cubic NbOsP in F-43m by PBEsol -> shear modulus (Hill average) 74.98 GPa, Young's modulus (Hill average) 202.6 GPa, elastic constant C11 301.8 GPa, elastic constant C12 189.7 GPa, elastic constant C44 91.09 GPa, Poisson's ratio (Hill average) 0.351
tetragonal NaCaP in P4/nmm by PBEsol -> shear modulus (Hill average) 31.75 GPa, Young's modulus (Hill average) 76.74 GPa, elastic constant C11 91.61 GPa, elastic constant C12 15.33 GPa, elastic constant C13 23.61 GPa
orthorhombic MgHg3O4 in Pmmm by MACE-MPA-0 (machine-learned potential) (remark: doubtful: it relaxed to a cell whose proportions differ from the given one's by over 8%) -> shear modulus (Hill average) 22.64 GPa, Young's modulus (Hill average) 61.83 GPa, Poisson's ratio (Hill average) 0.366, longitudinal speed of sound in a polycrystal 3.301 km/s, transverse speed of sound in a polycrystal 1.520 km/s, elastic Debye temperature 208.5 K
tetragonal hafnium(IV) oxide in P42/nmc by PET-OMAD-S (machine-learned potential) -> shear modulus (Hill average) 72.84 GPa, Young's modulus (Hill average) 192.8 GPa, elastic constant C11 371.7 GPa, elastic constant C12 216.3 GPa, elastic constant C13 57.09 GPa, elastic constant C33 292.6 GPa [experiment: HfO2 (P21/c): shear modulus = 109.2 GPa (powder, sonic resonance at room temperature); HfO2 (monoclinic, P21/c): Young's modulus = 240 GPa (298 K)]
tetragonal In4PAs2Sb in P-42m by PBEsol -> shear modulus (Hill average) 24.82 GPa, Young's modulus (Hill average) 64.54 GPa, elastic constant C11 76.10 GPa, elastic constant C12 42.61 GPa, elastic constant C13 42.80 GPa, elastic constant C33 75.51 GPa
tetragonal LaLiOSe in P4/nmm by SevenNet-l3i5 (machine-learned potential) -> shear modulus (Hill average) 29.56 GPa, Young's modulus (Hill average) 75.37 GPa, elastic constant C11 122.3 GPa, elastic constant C12 39.58 GPa, elastic constant C13 33.32 GPa, elastic constant C33 67.64 GPa
La2Y4SnSiC2 in I4/mmm by PET-MAD-S 1.6 (machine-learned potential) -> shear modulus (Hill average) 54.20 GPa, Young's modulus (Hill average) 131.3 GPa, highest zone-centre vibration of the computed cell 484.0 cm⁻¹, Poisson's ratio (Hill average) 0.212, longitudinal speed of sound in a polycrystal 5.200 km/s, transverse speed of sound in a polycrystal 3.145 km/s
MgZn5Te6 in Pmm2 by PET-OMAD-S+D3(BJ) (machine-learned potential) -> shear modulus (Hill average) 20.40 GPa, Young's modulus (Hill average) 54.01 GPa, Poisson's ratio (Hill average) 0.324, longitudinal speed of sound in a polycrystal 3.751 km/s, transverse speed of sound in a polycrystal 1.915 km/s, elastic Debye temperature 210.9 K
chalcopyrite AuInTe2 by PBEsol -> shear modulus (Hill average) 15.88 GPa, Young's modulus (Hill average) 43.11 GPa, elastic constant C11 63.02 GPa, elastic constant C12 44.01 GPa, elastic constant C13 44.18 GPa, elastic constant C33 62.48 GPa
AlPt2Si2 in C2/m by MACE-MPA-0 (machine-learned potential) -> shear modulus (Hill average) 57.37 GPa, Young's modulus (Hill average) 154.3 GPa, Poisson's ratio (Hill average) 0.345, longitudinal speed of sound in a polycrystal 4.995 km/s, transverse speed of sound in a polycrystal 2.432 km/s, elastic Debye temperature 321.4 K
triclinic H2InI5 in P1 by MACE-MPA-0+D3(BJ) (machine-learned potential) -> shear modulus (Hill average) 4.65 GPa, Young's modulus (Hill average) 10.97 GPa, Poisson's ratio (Hill average) 0.179
cubic LaCu4Pd in F-43m by PET-MAD-S 1.6 (machine-learned potential) -> shear modulus (Hill average) 35.38 GPa, Young's modulus (Hill average) 94.44 GPa, elastic constant C11 145.5 GPa, elastic constant C12 70.00 GPa, elastic constant C44 33.88 GPa, Poisson's ratio (Hill average) 0.335
tetragonal Sr5S4Te in I4/m by PET-MAD-S 1.6 (machine-learned potential) -> shear modulus (Hill average) 31.13 GPa, Young's modulus (Hill average) 76.83 GPa, elastic constant C11 101.9 GPa, elastic constant C12 26.72 GPa, elastic constant C13 17.41 GPa, elastic constant C33 106.3 GPa
pseudobrookite-type Sc2TiO5 by PET-OMat-S (machine-learned potential) -> shear modulus (Hill average) 65.62 GPa, Young's modulus (Hill average) 173.1 GPa, Poisson's ratio (Hill average) 0.319, longitudinal speed of sound in a polycrystal 8.363 km/s, transverse speed of sound in a polycrystal 4.311 km/s, elastic Debye temperature 614.3 K
trigonal MgZn2O3 in P-3m1 by PBEsol -> shear modulus (Hill average) 80.25 GPa, Young's modulus (Hill average) 209.3 GPa, elastic constant C11 302.8 GPa, elastic constant C12 120.9 GPa, elastic constant C13 111.0 GPa
rhombohedral Cu2SnCl6 in R-3 by PET-OMat-S+D3(BJ) (machine-learned potential) -> shear modulus (Hill average) 12.53 GPa, Young's modulus (Hill average) 31.27 GPa, elastic constant C11 49.48 GPa, elastic constant C12 15.99 GPa, elastic constant C13 7.14 GPa, elastic constant C33 32.90 GPa
Cs5AuO2Se in P4/mmm by PBEsol -> shear modulus (Hill average) 8.25 GPa, Young's modulus (Hill average) 21.98 GPa, elastic constant C11 37.76 GPa, elastic constant C12 8.52 GPa, elastic constant C13 13.86 GPa
rhombohedral Ca2AuO2Br in R-3m by SevenNet-0 (machine-learned potential) -> shear modulus (Hill average) 21.01 GPa, Young's modulus (Hill average) 56.20 GPa, elastic constant C11 89.16 GPa, elastic constant C12 40.77 GPa, elastic constant C13 35.46 GPa, elastic constant C33 119.0 GPa
rhombohedral Ag8SF6 in R-3 by SG4 -> shear modulus (Hill average) 6.64 GPa, Young's modulus (Hill average) 19.32 GPa, elastic constant C11 83.12 GPa, elastic constant C12 71.29 GPa, elastic constant C13 66.09 GPa, elastic constant C33 73.70 GPa
rhombohedral NaSnAs in R3m by MACE-MPA-0 (machine-learned potential) -> shear modulus (Hill average) 15.50 GPa, Young's modulus (Hill average) 39.57 GPa, elastic constant C11 58.01 GPa, elastic constant C12 16.84 GPa, elastic constant C13 15.35 GPa, elastic constant C33 54.52 GPa
monoclinic CsK2TlCl4 in P2/m by MACE-MPA-0 (machine-learned potential) -> shear modulus (Hill average) 8.62 GPa, Young's modulus (Hill average) 22.19 GPa, Poisson's ratio (Hill average) 0.288, longitudinal speed of sound in a polycrystal 2.998 km/s, transverse speed of sound in a polycrystal 1.637 km/s, elastic Debye temperature 164.7 K
Mg3BeN2O in P4/mmm by PET-OMAD-S (machine-learned potential) -> shear modulus (Hill average) 52.73 GPa, Young's modulus (Hill average) 139.5 GPa, elastic constant C11 264.1 GPa, elastic constant C12 45.93 GPa, elastic constant C13 63.93 GPa, elastic constant C33 309.4 GPa
hexagonal LuCuGa in P63/mmc by PET-OMAD-S (machine-learned potential) -> shear modulus (Hill average) 44.47 GPa, Young's modulus (Hill average) 113.3 GPa, Poisson's ratio (Hill average) 0.275, longitudinal speed of sound in a polycrystal 3.831 km/s, transverse speed of sound in a polycrystal 2.136 km/s, elastic Debye temperature 272.7 K
rhombohedral Ti3Mo3PdAl in R3 by PET-MAD-S 1.6 (machine-learned potential) -> shear modulus (Hill average) 83.77 GPa, Young's modulus (Hill average) 216.0 GPa, elastic constant C11 281.1 GPa, elastic constant C12 112.3 GPa, elastic constant C13 121.7 GPa, elastic constant C33 265.6 GPa
rhombohedral BaPt2In in R-3m by PET-OMat-S (machine-learned potential) -> shear modulus (Hill average) 21.87 GPa, Young's modulus (Hill average) 56.90 GPa, elastic constant C11 101.4 GPa, elastic constant C12 54.44 GPa, elastic constant C13 17.95 GPa, elastic constant C33 67.69 GPa
tetragonal BeGa2SiN4 in I-42m by SevenNet-0 (machine-learned potential) -> shear modulus (Hill average) 110.1 GPa, Young's modulus (Hill average) 279.0 GPa, elastic constant C11 276.9 GPa, elastic constant C12 152.8 GPa, elastic constant C13 158.7 GPa, elastic constant C33 304.2 GPa
tetragonal LaAu4 in I4/mmm by PET-OMat-S (machine-learned potential) -> shear modulus (Hill average) 13.23 GPa, Young's modulus (Hill average) 37.93 GPa, elastic constant C11 128.1 GPa, elastic constant C12 89.30 GPa, elastic constant C13 74.41 GPa, elastic constant C33 127.1 GPa
tetragonal ZrTiAg2Si4 in P4mm by PET-OMAD-S (machine-learned potential) -> shear modulus (Hill average) 67.78 GPa, Young's modulus (Hill average) 172.7 GPa, elastic constant C11 201.8 GPa, elastic constant C12 129.4 GPa, elastic constant C13 82.25 GPa, elastic constant C33 172.6 GPa
Ti3Si4C7 in R3m by PET-OMat-S (machine-learned potential) -> shear modulus (Hill average) 74.77 GPa, Young's modulus (Hill average) 196.8 GPa, elastic constant C11 339.8 GPa, elastic constant C12 103.3 GPa, elastic constant C13 84.05 GPa, elastic constant C33 378.6 GPa
monoclinic ZrMoGe2Si2 in C2/m by PET-OMAD-S (machine-learned potential) -> shear modulus (Hill average) 91.74 GPa, Young's modulus (Hill average) 225.5 GPa, Poisson's ratio (Hill average) 0.229, longitudinal speed of sound in a polycrystal 6.149 km/s, transverse speed of sound in a polycrystal 3.646 km/s, elastic Debye temperature 481.3 K
tetragonal In4PAs3 in I-42m by GFN1-xTB (tight binding) -> shear modulus (Hill average) 16.36 GPa, Young's modulus (Hill average) 44.74 GPa, elastic constant C11 70.67 GPa, elastic constant C12 48.70 GPa, elastic constant C13 48.79 GPa, elastic constant C33 70.34 GPa
B2 YRh in Pm-3m by PET-OMAD-S (machine-learned potential) -> shear modulus (Hill average) 31.32 GPa, Young's modulus (Hill average) 85.85 GPa, elastic constant C11 142.4 GPa, elastic constant C12 94.39 GPa, elastic constant C44 37.41 GPa, Poisson's ratio (Hill average) 0.370